KRbLaYTe4 (P2/m), +1.6% equibiaxial strain in (001), other strain components zero by PBEsol => calculated band gap 1.45 eV
Eu4AgAs (Cmmm) by HISS => calculated band gap 0.00 eV
intermetallic Nb2CuAl (I4/mmm) by SCAN => calculated band gap 0.00 eV
Zn2HgSe2Te (Cm) by SCAN0 => calculated band gap 0.98 eV
tin telluride (Sn2Te3) (C2/m) by HSEsol => calculated band gap 0.00 eV
CsSrScI6 (P312) by rSCAN => calculated band gap 2.95 eV
intermetallic TaW3Mo4 (Pmmm), constrained to the TaNb3Mo4 lattice by HSE12s => calculated band gap 0.00 eV
cadmium fluoride (CdF2) (P4_2/mnm) by optB86b-vdW => calculated band gap 2.85 eV; vs observed: CdF2 (Fm-3m): band gap = 8.0 eV (approximate value)
SnGe3Se3Te (Pm) by HSE06 => calculated band gap 0.96 eV
rutile-type RuO2, uniaxial strain ∥ [100]: +0.5% by HSE12s => calculated band gap 0.00 eV; vs observed: unstrained RuO2 (P42/mnm): band gap = 0 eV (a metal, no gap)
hexagonal diamond Si (P63/mmc) by PBEsol => calculated band gap 0.29 eV; vs observed: optical gap = 1.2 eV (4H, single crystal)
intermetallic YZrSn (P4/nmm) by HSE06 => calculated band gap 0.00 eV
In7Sn2 (P-31m), +1.6% biaxial strain in the (11-20) plane, other dimensions held by HSE06 => calculated band gap 0.00 eV
chalcostibite CuSbS2, biaxially strained by +2.4% in the (100) plane by BEEF-vdW => calculated band gap 0.62 eV; vs observed: CuSbS2 (Pnma): optical gap = 1.4 eV (taken as an indirect edge, at an unstated temperature, by diffuse reflectance, on a powder)
orthorhombic CuGeO3 (Pmma), -1% biaxial strain in the (001) plane by HSE03 (remark: not the ground state) => calculated band gap 3.09 eV; vs observed: unstrained CuGeO3 (Pmma): optical gap = 3.5 eV (roughly, at an unstated temperature, from the absorption edge)
intermetallic AgRhCu3 (P2/m) by HSE06 => calculated band gap 0.00 eV
Rb3KI4 (Cmmm) by SOGGA11-X => calculated band gap 6.15 eV
barium zinc oxide (Ba4ZnO5) (I4) by DD-r2SCANH => calculated band gap 4.75 eV
baddeleyite-type LuOF by HSE06 => calculated band gap 6.44 eV
Sc3AlN (Cmmm) by LDA => calculated band gap 0.00 eV
CsRbSbF5 (Amm2), biaxially strained by +0.8% in the (100) plane by HSE06 => calculated band gap 6.09 eV
indium tantalum oxide (InTaO4) (Cmmm), under +3% shear between [010] and [100] by HISS => calculated band gap 4.99 eV
Sn2SiS2Se4 (P3m1) by HISS => calculated band gap 1.03 eV
rhombohedral graphite (C) (R-3m), +2% uniaxial strain along [11-20] by GFN1-xTB (tight binding) => calculated band gap 0.00 eV; vs observed: C (diamond, Fd-3m): band gap = 5.45 eV (undoped)